compound & symmetry & case & experimental value & functional & remark & result \\
\hline
K$_4$NiCo$_2$O$_6$ & No. 12 & - & - & PBE+U & - & largest single-site spin moment (m$_{max}$) 1.820 μ_B \\
Sr2Ca2Mn2O7 & P21/c & - & - & PBE+U & - & largest single-site spin moment (m$_{max}$) 3.800 μ_B \\
CrSO4 & Pnma & - & - & PBE+U & - & largest single-site spin moment (m$_{max}$) 3.780 μ_B \\
Ho$_2$O$_2$S & No. 164 & - & ordered moment 7.9 μB (for Ho, 1.5 K) & LDA & - & largest single-site spin moment (m$_{max}$) 3.822 μ_B \\
RbBaVO$_3$ & No. 64 & - & - & PBE+U & - & largest single-site spin moment (m$_{max}$) 1.810 μ_B \\
Mn$_2$STe & No. 166 & - & - & SCAN & - & largest single-site spin moment (m$_{max}$) 4.036 μ_B \\
Sr$_2$IrNiO$_6$ & No. 87 & - & - & r²SCAN+rVV10 & - & largest single-site spin moment (m$_{max}$) 1.736 μ_B \\
Fe$_2$Tl$_2$F$_7$ & No. 74 & - & - & PBE+U & - & largest single-site spin moment (m$_{max}$) 4.410 μ_B \\
FeHfNb2O8 & P2 & - & - & r2SCAN & - & largest single-site spin moment (m$_{max}$) 3.650 μ_B \\
Li$_6$MnO$_5$ & No. 107 & - & - & PBE+U & - & largest single-site spin moment (m$_{max}$) 3.050 μ_B \\
Ag$_3$V$_2$CrO$_6$ & No. 12 & - & - & PBE+U & - & largest single-site spin moment (m$_{max}$) 2.940 μ_B \\
KNiF$_3$ & No. 123 & P = 1.5 GPa & KNiF3 (perovskite, Pm-3m) at ambient pressure: ordered moment 2.2 μB (for Ni) & LDA & - & largest single-site spin moment (m$_{max}$) 1.626 μ_B \\
NiVSbO6 & Cc & - & - & RPBE & not the ground state & largest single-site spin moment (m$_{max}$) 1.510 μ_B \\
NaYMn$_6$O$_8$ & No. 146 & - & - & PBE+U & - & largest single-site spin moment (m$_{max}$) 4.480 μ_B \\
LiFeHfO$_4$ & No. 119 & - & - & PBEsol+U & - & largest single-site spin moment (m$_{max}$) 3.895 μ_B \\
Mn$_2$SeTe & No. 187 & (11$\bar{2}$0) biaxial strain, ε$_∥$ = +1%, ε$_⊥$ = 0 & - & BLYP & - & largest single-site spin moment (m$_{max}$) 3.960 μ_B \\
Rb$_2$TlVO$_4$ & No. 11 & - & - & PBE+U & - & largest single-site spin moment (m$_{max}$) 0.000 μ_B \\
Tl$_3$MnF$_6$ & No. 148 & - & - & r2SCAN & - & largest single-site spin moment (m$_{max}$) 4.590 μ_B \\
Nb$_6$Mn$_8$Ni$_8$Si$_7$ & No. 225 & - & - & PBE & - & largest single-site spin moment (m$_{max}$) 1.420 μ_B \\
Ag$_2$V$_3$BiO$_8$ & No. 13 & - & - & r2SCAN & - & largest single-site spin moment (m$_{max}$) 1.760 μ_B \\
Mn$_2$PCl & No. 99 & lattice fixed to that of Mn$_2$AsCl & - & TPSS & - & largest single-site spin moment (m$_{max}$) 3.657 μ_B \\
BaMoP$_2$O$_8$ & No. 12 & ε_[001] = -1%, uniaxial & BaMoP2O8 (C2/m): ordered moment 1.42 μB (for Mo, with a calculated covalent form factor, at 1.5 K, by neutron diffraction, on a powder) & LDA & - & largest single-site spin moment (m$_{max}$) 1.544 μ_B \\
VSe & No. 63 & P = 8 GPa & - & PBE & - & largest single-site spin moment (m$_{max}$) 1.877 μ_B \\
CuAlCr$_4$S$_8$ & No. 216 & ε_[111] = -1%, uniaxial & unstrained CuAlCr4S8 (F-43m): ordered moment 2.2 μB (for Cr, 2 K, powder neutron diffraction) & PBE & - & largest single-site spin moment (m$_{max}$) 2.895 μ_B; E(ε) − E(0) 0.725 meV atom⁻¹; σ$_{uniaxial}$ (tensile > 0) -1.234 GPa \\